First-principles data

orthorhombic PdSe2 (Pbca), (100) surface, 15.8 Å thin film by PBE → calculated E_gap 0.00 eV; vs measured: bulk PdSe2 (layered pentagonal, Pbca): band gap 0.5 eV (optical transmission and reflection)
β-Ge3N4 (P6_3/m), (0001) surface, 6.2 Å thin film by BLYP → calculated E_gap 1.00 eV
HfO2 (P4_2/nmc) by PBE0@PBE → calculated E_gap 7.20 eV; vs measured: HfO2 (phase not stated): band gap 5.6 eV
CaMg2Bi2 (P-3m1), (11-20) surface, 7.1 Å thin film by PBE → calculated E_gap 0.44 eV